Computed values

PET-OMat-S (machine-learned potential) predicts that Ti5Mo4 [P-3m1] (-1.2% biaxial strain in the (10-10) plane) has a mean atomic volume of 16 A^3/atom. PET-MAD-S 1.6 (machine-learned potential) predicts that Li2ZnSiS2Te2 [C2] has a mean atomic volume of 23 A^3/atom. SevenNet-l3i5 (machine-learned potential) predicts that hcp Co [P6_3/mmc] has a mean atomic volume of 11 A^3/atom. As measured, it has a volume of 11.07 Å³/atom (diffraction). DFT-r2SCAN predicts that TiIrO4 [Pmmm] has a mean atomic volume of 11 A^3/atom. PET-OMat-S (machine-learned potential) predicts that TaNb [I41/amd] has a mean atomic volume of 18 A^3/atom. EAM (force field) predicts that TaCoCu4 [F-43m] has a mean atomic volume of 13 A^3/atom. DFT (LDA) gives MgCr5Se8 [F-43m] a mean atomic volume of 20 A^3/atom. LAK gives TaV2Ge2 [P4/mbm] (-1% uniaxial strain along [100]) a mean atomic volume of 15 A^3/atom. PET-MAD-S 1.6 (machine-learned potential) gives AuCdAlTe3 [Cm] a mean atomic volume of 32 A^3/atom. DFT-PBEsol gives Ti3VMoN5 [R3m] a mean atomic volume of 9 A^3/atom. DFT-PBEsol gives CoNi4 [R-3m] a mean atomic volume of 10 A^3/atom. DFT-PBEsol gives Fe5Ga2Si [I4/mmm] (-1.5% biaxial strain in the (001) plane) a mean atomic volume of 11 A^3/atom.